DFT results

crystal & space group & system & functional & remark & result & observed \\
\hline
triclinic iron aluminum silicide Fe3Al2Si3 & P-1 & - & HSE06 & - & lattice parameter along the a axis 4.529 Å; length of lattice vector b 6.246 Å; c-axis lattice parameter 7.356 Å & a = 4.618, b = 6.325, c = 7.481 Å (polycrystal, 98% dense, powder XRD, on the paper's own axes) \\
orthorhombic CdTe (cadmium telluride) & Pnma & (001) facet, 15.3 Å slab & HSE06 & - & surface energy σ 0.10 J m⁻² & - \\
tetragonal magnesium zirconium nitride MgZrN2 (101) & I41/amd & 12.0 Å slab & TM & - & calculated direct band gap 1.304 eV & - \\
monoclinic In4Ga2P5As & Cm & P-site S (S_P) (site 2 of 5), 1/15 substitution & GAM & doubtful & substitution energy 0.21 eV & - \\
HfZrZn4 & F-43m & neutral Zr vacancy, 24-atom cell & mBEEF & - & near-Fermi-level density of states (DOS, window half-width ≈ 0.4 eV) 0.745 states/eV per atom & - \\
L11 PdAg & R-3m & neutral missing Ag atom (v_Ag), Pd-rich limit, 32-atom supercell & r2SCAN & - & ΔEf 1.03 eV & - \\
hexagonal scandium titanium boride Sc2TiB6 & P6/mmm & - & BLYP & doubtful: it includes the strain energy of another functional's geometry & formation enthalpy -0.83 eV/atom & - \\
SbS2 & C2/m & sheet, 1 layer & rVV10 & - & electron affinity 4.22 eV & - \\
hexagonal TiS2 (titanium disulfide) & P63mc & free-standing 2D crystal, 1-layer-thick film & optPBE-vdW & - & cleaving energy 0.35 J m⁻² & - \\
Cs2Rh2NiS4 & Fmmm & (110) surface, 7.6 Å film & PBEsol+DMFT & - & largest lasting magnetic moment of any d shell in the paramagnetic regime 0.411 Bohr magnetons; instantaneous d-shell moment (maximum over sites) 1.255 Bohr magnetons & - \\
PbGe2Br6 & C2/m & sheet, 3 layers & r2SCAN+rVV10 & - & calculated direct band gap 2.660 eV & - \\
trigonal rubidium lithium rhodium hydride Rb2LiRhH6 (11-20) & P-3m1 & 11.8 Å slab & PBEsol & - & ionization potential 4.29 eV & - \\
rhombohedral lithium iridium bismuth oxide LiIrBi2O6 & R3 & neutral missing O atom (v_O) (next to 1 Ir), supercell of 30 atoms & HSE06 & - & near-Fermi-level density of states (DOS, window half-width ≈ 0.4 eV) 0.293 states/eV per atom & - \\
paramontroseite VO2 & Pnma & Hf substituting for V, 1 in 8 & r2SCAN+D3(BJ)-ATM & doubtful: the cells may differ in a second way, such as a distortion that only some of them made, so their differences needn't come from the stated change & near-Fermi-level density of states (DOS, window half-width ≈ 0.4 eV) 0.379 states/eV per atom; largest local magnetic moment (spin contribution) 1.083 Bohr magnetons & - \\
rhombohedral Nb-Cr compound Nb6Cr7 & R-3m & - & HISS & - & calculated bandgap energy 0.00 eV & - \\
monoclinic scandium zirconium oxide Sc2Zr2O7 (110) & C2/m & 5.3 Å slab & HSE06 & - & calculated bandgap energy 5.21 eV & - \\
tetragonal La-Ni-Ag compound La2Ni2Ag (101) & P4/mbm & 10.1 Å slab & PBEsol & - & vacuum work function 2.82 eV & - \\
rhombohedral La-Pt-Zn-Al compound LaPt4Zn2Al (10-10) & R-3m & 6.2 Å slab & PBEsol & - & surface energy σ 1.57 J m⁻² & - \\
orthorhombic Ga3AlP3As (100) & Pmm2 & 9.7 Å slab & HSE06 & - & surface energy σ 0.85 J m⁻² & - \\
tetragonal InAl2As2Sb & I-4m2 & - & HSE06 & - & calculated largest spacing between adjacent energy levels near the Fermi level 1.460 eV; calculated HOMO-LUMO energy gap ΔEHL 1.460 eV & - \\
L10 PtMn & - & Pt-site Al (Al_Pt), 1/16 substitution & r2SCAN & doubtful: the run may have ended in a false, metastable or unconverged electronic or spin state & near-Fermi-level density of states (DOS, window half-width ≈ 0.4 eV) 0.335 states/eV per atom; largest local magnetic moment (spin contribution) 4.092 Bohr magnetons & - \\
monoclinic Fe-Pt-Ni compound Fe3Pt4Ni2 & C2/m & - & SevenNet-0 (machine-learned potential) & - & B0 197 GPa & - \\
tetragonal Sc-Ag-Zn compound Sc5Ag4Zn (110) & P4/mmm & 7.2 Å slab & PBEsol & - & near-Fermi-level density of states (DOS, window half-width ≈ 0.2 eV) 1.182 states/eV per atom & - \\
monoclinic V-Co compound VCo2 & C2/m & - & r2SCAN & doubtful & near-Fermi-level density of states (DOS, window half-width ≈ 0.4 eV) 0.911 states/eV per atom; spin polarization around the Fermi energy -27.85 %; largest local magnetic moment (spin contribution) 1.527 Bohr magnetons & - \\
monoclinic strontium technetium oxide SrTcO3 (110) & C2/m & 10.4 Å slab & HSE06 & - & surface energy σ 0.80 J m⁻² & - \\
TaNb2MoW2 & C2/m & - & r2SCAN & - & V/N 16.7 Å³ per atom & - \\
orthorhombic Zn5Se4Te & Imm2 & neutral interstitial Li atom (Li_i), 30 atoms per supercell, pure elements as reference & r2SCAN & - & ΔEf 0.77 eV & - \\
monoclinic Bi2In3SbTe9 & Cm & free-standing 2D crystal, 1-layer-thick film & HSE06+D3 & - & nearest-neighbor distance averaged over all atoms 2.930 Å; distance between the outermost atomic planes 7.212 Å; lattice parameter along the a axis 7.362 Å; length of lattice vector b 12.85 Å & - \\
orthorhombic rubidium lithium arsenide Rb2LiAs & Cmcm & - & HSE06 & - & calculated bandgap energy 1.31 eV & - \\
cubic Co-V compound CoV & Pm-3m & - & r2SCAN & - & lattice parameter along the a axis 2.889 Å; volumetric mass density 7.567 g/cc; nearest-neighbor distance averaged over all atoms 2.502 Å; separation of the closest pair of atoms 2.502 Å & - \\
Pt5Ag4 & I4/mmm & (100) surface, 8.5 Å film & r2SCAN+SOC & - & surface energy σ 1.76 J m⁻² & - \\
orthorhombic Ir-Rh-Al compound Ir5RhAl6 & Cmmm & neutral Rh-on-Ir antisite (Rh_Ir) (site 2 of 3), 36 atoms per supercell, pure elements as reference & r2SCAN+SOC & doubtful: it includes the strain energy of another functional's geometry & ΔEf -0.32 eV & - \\